We ran PBE0 on triclinic C<sub>16</sub>H<sub>4</sub>Cl<sub>4</sub>N<sub>4</sub> [#2] and found that its calculated electronic band gap is 3.0 eV.
When monoclinic AlNi<sub>2</sub>Cu<sub>5</sub> intermetallic [#12] (under 5 GPa) is calculated with PET-OMAD-S (machine-learned potential), the atomic volume is 11 Å³ per atom.
We ran optB86b-vdW on trigonal Ti<sub>2</sub>Ni<sub>4</sub>ZnAl intermetallic [#164] (ε_[1-100] = -3.6%, uniaxial) and found that its electronic density of states near the Fermi level (within about 0.2 eV) is 0.770 states/eV per atom.
We ran DFT (LDA) on tetragonal Ni<sub>8</sub>B<sub>3</sub>C [#89] and found that its electronic density of states near the Fermi level (within about 0.4 eV) is 0.624 states/eV per atom.
When alpha-Fe2O3 [R-3c] is calculated with TPSS, the net spin moment is 1.7 μB/atom. Measurements on Fe2O3 (R-3c) find a saturation moment per atom of 0.002 μB (α (hematite), in a saturating field, along perpendicular to [111], weak ferromagnetic moment of canted antiferromagnet).
We ran DFT-HSE06 on monoclinic Cr<sub>3</sub>Nb<sub>7</sub> intermetallic [#12] and found that its E<sub>f</sub> is 0.4 eV atom⁻¹.
We ran SevenNet-l3i5 (machine-learned potential) on rhombohedral CsBrF<sub>2</sub> [#166] (remark: doubtful: it relaxed to a cell whose proportions differ from the given one's by over 8%) and found that its bulk modulus K is 7 GPa.
When tetragonal Ca<sub>6</sub>Mg<sub>2</sub>CN [#123] (under 0.5 GPa) is calculated with DFT-HSE06, the atomic volume is 26 Å³ per atom.
When La2Fe17 [R-3m] is calculated with HSE12s, the electronic density of states near the Fermi level (within about 0.4 eV) is 0.415 states/eV per atom, the degree of spin polarisation around E<sub>F</sub> is -47.90 % and the largest atomic spin magnetic moment is 3.222 Bohr magnetons.
We ran MACE-MPA-0 (machine-learned potential) on TaCoIrAl5 [Pmm2] and found that its E<sub>f</sub> is -0.4 eV atom⁻¹.
When Mn3Ge [P63/mmc] (+1.6% uniaxial strain along [1-100]) is calculated with DFT-PBEsol, the electronic density of states near the Fermi level (within about 0.2 eV) is 1.241 states/eV per atom, the degree of spin polarisation around E<sub>F</sub> is 48.29 %, the largest atomic spin magnetic moment is 1.458 Bohr magnetons, the ΔE vs. the undeformed cell is 1.949 meV atom⁻¹ and the uniaxial stress (tension positive) is 3.499 GPa. As measured, unstrained Mn3Ge (D0_19, P63/mmc) has an ordered moment of 2.4 μB (for Mn, 77 K, composition Mn3.4Ge).
When cubic HfFe<sub>5</sub> intermetallic [#216] (biaxially strained by +2% in the (001) plane) is calculated with DFT-r2SCAN, the calculated electronic band gap is 0.0 eV.
When TiV5W2 [I4/mmm] is calculated with DFT-HSE06, the electronic density of states near the Fermi level (within about 0.2 eV) is 1.029 states/eV per atom.
We ran DFT-r2SCAN on ZrNbC [P-3m1] (at 10 GPa) and found that its electronic density of states near the Fermi level (within about 0.4 eV) is 0.636 states/eV per atom.
When monoclinic scandium sesquioxide (under 6 GPa) is calculated with DFT-HSE06, the a is 13.05 Å, the lattice constant b is 3.162 Å, the c is 7.915 Å, the ρ is 4.277 g/cm³, the average nearest-neighbour interatomic distance is 2.051 Å and the minimum first-shell distance around Sc is 2.011 Å. When Sc2O3 (monoclinic, C2/m) at ambient pressure is measured, the density is 4.163 g/cm³.
When trigonal Ta<sub>2</sub>NbGe<sub>3</sub>C<sub>6</sub> [#156] is calculated with HISS, the calculated electronic band gap is 0.0 eV.
When rhombohedral Li<sub>3</sub>MoO<sub>3</sub>Cl<sub>3</sub> [#146] is calculated with DFT-r2SCAN, the electron effective mass is 4.67 m0.
We ran vdW-DF2 on monoclinic CH<sub>7</sub>N<sub>7</sub>O<sub>4</sub> [#7] (biaxially strained by -3% in the (001) plane) and found that its calculated E<sub>g</sub> (direct) is 2.119 eV.
We ran LDA (VWN) on Rh4Co5Ni [P-6m2] and found that its electronic density of states near the Fermi level (within about 0.2 eV) is 1.298 states/eV per atom, its degree of spin polarisation around E<sub>F</sub> is -10.42 % and its largest atomic spin magnetic moment is 1.714 Bohr magnetons.
We ran DFT-PBEsol on monoclinic Cs<sub>4</sub>BiAsO<sub>5</sub> [#8] and found that its E<sub>f</sub> is -1.5 eV atom⁻¹.
When hexagonal tungsten(IV) selenide [#187] is calculated with PET-OMAD-S+D3(BJ) (machine-learned potential), the atomic volume is 21 Å³ per atom. In the lab, WSe2 (P63/mmc) shows a volume of 20.26 Å³/atom (diffraction).
When Ti2SnN [P63/mmc] is calculated with AM05 (remark: doubtful: it includes the strain energy of another functional's geometry), the E<sub>f</sub> is -1.3 eV atom⁻¹.
When orthorhombic NbRu<sub>4</sub>Al<sub>3</sub> intermetallic [#65] (biaxially strained by -0.8% in the (100) plane) is calculated with rMS-RPBEl, the electronic density of states near the Fermi level (within about 0.2 eV) is 0.430 states/eV per atom.
When Cs2La2TeSe3 [P3m1] (+2% biaxial strain in the (11-20) plane) is calculated with DFT-HSE06, the a is 4.591 Å, the c is 17.35 Å, the ρ is 4.843 g/cm³, the average nearest-neighbour interatomic distance is 3.241 Å, the minimum first-shell distance around Te is 3.228 Å and the distance from tellurium to the furthest atom in its first coordination sphere is 3.249 Å.